| Formula | Symmetry | Case | Method | Result | experimental value |
|---|---|---|---|---|---|
| LiBeP | P4/nmm | - | diffusion Monte Carlo on cohesion (with LDA's fixed nodes, against r2SCAN+rVV10) | cohesive energy correction ΔE_coh from diffusion quantum Monte Carlo -0.27 eV/atom | - |
| LiAlO2 | C2/m, #12 | - | DFT (r2SCAN) | ΔH_f -2.90 eV/atom | LiAlO2 (P41212): formation enthalpy -1190 kJ/mol (298 K, Kubaschewski's thermochemical tables) |
| Y3FeO6 | R3, #146 | - | DFT (r2SCAN) | mean atomic volume 13.3 Å3/atom | - |
| (C3N3Cl3)(Cl2)3 | R3, #146 | - | r2SCAN+D4 | magnetization M 0.00 Bohr magnetons per atom | - |
| Cs2TlYF6 | Fm-3m, #225 | - | hybrid DFT (HSE06) | magnetization M 0.00 Bohr magnetons per atom | - |
| Sc3FeAl3Si2 | P-62m | - | DFT (r2SCAN) | theoretical density 3.64 g/cm³; formation energy with respect to competing phases -22 meV per atom; cohesive energy 4.75 eV/atom; D(E_F) 0.24 per eV per atom | - |
| LuHf2TaO8 | P1, #1 | nonmagnetic calculation | r2SCANh | computed minimum direct band gap 5.11 eV; theoretical density 10.45 g/cm³ | - |
| (SBrF2)(BF4) | Pnma | - | r2SCAN+D4 | theoretical density 2.71 g/cm³; formation energy with respect to competing phases 34 meV per atom | - |
| Co2ReO6 | P42nm | - | r2SCAN+U | maximum local moment m_max 2.56 μ_B; net magnetization 0.00 T; energy of the lowest non-ferromagnetic order relative to the ferromagnetic state -2 meV per magnetic atom | - |
| RbAg2BS3 | Pmmn, #59 | - | DFT (r2SCAN) | theoretical density 4.19 g/cm³; formation energy with respect to competing phases 29 meV per atom; cohesive energy 3.69 eV/atom | - |
| CdS2O7 | C2/c, #15 | - | hybrid DFT (HSE06) | computed minimum direct band gap 5.97 eV | - |
| Ba3Y2WO9 | P-3m1, #164 | - | DFT (r2SCAN) | mean atomic volume 15.5 Å3/atom | - |
| HfSCl | Pmmn, #59 | - | DFT (r2SCAN) | theoretical density 6.01 g/cm³; formation energy with respect to competing phases 26 meV per atom; cohesive energy 5.41 eV/atom; D(E_F) 0.33 per eV per atom | - |
| ReGaSi | P4/mmm, #123 | - | DFT (r2SCAN) | mean atomic volume 13.6 Å3/atom | - |
| HfTiO4 | I-4m2, #119 | - | DFT (r2SCAN) | magnetization M 0.00 Bohr magnetons per atom | - |
| LiTiVO4 | Pmn21 | - | r2SCAN+U | maximum local moment m_max 1.45 μ_B; net magnetization 0.00 T; energy of the lowest non-ferromagnetic order relative to the ferromagnetic state -20 meV per magnetic atom | - |